Computed values

formula & symmetry & case & experiment & theory & remark & result \\
\hline
MoS$_2$ & - & sheet, +1.2% in-plane biaxial strain & - & LDA & without LO-TO splitting & highest phonon wavenumber at q = 0 (without LO–TO splitting) 473 cm^-1 \\
cubic perovskite CsCaF3 & Pm-3m & +3.38% shear strain between [110] and [001] & - & PBE & - & lowest zone-center optical phonon frequency (negative if imaginary) 73.91 cm^-1; average high-frequency dielectric constant 2.314; n$_∞$ (orientational average) 1.521 \\
VNb$_2$Ta$_2$C$_5$ & Imm2, #44 & - & - & PBE & - & average volume per atom 11 Å³ per atom \\
Li6MgI8 & Fm-3m & - & - & PET-MAD-S 1.6 (machine-learned potential) & - & formation enthalpy -1.5 eV/atom \\
ordered In$_{0.5}$Ga$_{0.5}$Se & P$\bar{3}$m1, #164 & under biaxial strain of +2.4% in the (0001) plane & - & PBE+D3(BJ) & - & energy difference ΔE with respect to the unstrained lattice 7.878 meV atom⁻¹; avg. in-plane stress (+ = tension) 1.851 GPa \\
rutile GeO2 & P42/mnm & +1.12% shear strain between [110] and [001] & - & PET-OMat-S (machine-learned potential) & - & lowest zone-center optical phonon frequency (negative if imaginary) 103.7 cm^-1 \\
In$_3$B$_5$N$_8$ & Pmm2, #25 & - & - & rev-vdW-DF2 & - & average volume per atom 12 Å³ per atom \\
rutile SnO$_2$ & - & under biaxial strain of -2.4% in the (110) plane & unstrained SnO2 (P42/mnm): band gap = 3.6 eV (300 K, optical) & PBE & - & theoretical electronic band gap 1.1 eV \\
Ta$_2$LaCeTe$_2$ & P4mm, #99 & - & - & SevenNet-l3i5 (machine-learned potential) & - & lowest zone-center optical phonon frequency (negative if imaginary) 27.72 cm^-1 \\
Sn$_2$NiPdAg$_4$ & Pm, #6 & - & - & PBE & - & N(E) within ~0.2 eV of E$_F$ 0.408 states/eV per atom \\
cubic Rh$_2$CuO$_4$ & - & under biaxial strain of +1% in the (001) plane & - & PBEsol & - & magnetization M 0.1 μB per atom \\
Au2In6Sn & P-3m1 & - & - & r2SCAN & - & N(E) within ~0.4 eV of E$_F$ 0.302 states/eV per atom \\
Zr$_2$YKO$_6$ & Amm2, #38 & - & - & PBEsol & - & direction-averaged hole mass m$_h$ (harmonic mean) 1.633 m_e \\
PdMgF$_4$ & Cmmm, #65 & under biaxial strain of +1% in the (010) plane & - & PBE & - & distance from fluorine to the furthest atom in its first coordination sphere 2.211 Å; strain perpendicular to the (010) plane -1.034 % \\
ordered W$_{0.5}$Mo$_{0.5}$Se$_{0.25}$Te$_{1.75}$ & Pm, #6 & under biaxial strain of +2% in the (001) plane & - & PBE+D3(BJ) & - & average volume per atom 24 Å³ per atom \\
zinc blende Si$_{0.5}$Ge$_{0.5}$ & F$\bar{4}$3m, #216 & (001) plane strained biaxially by +1.5%, remaining dimensions unchanged & - & PBE0@PBE & - & theoretical E$_g$^dir 2.747 eV \\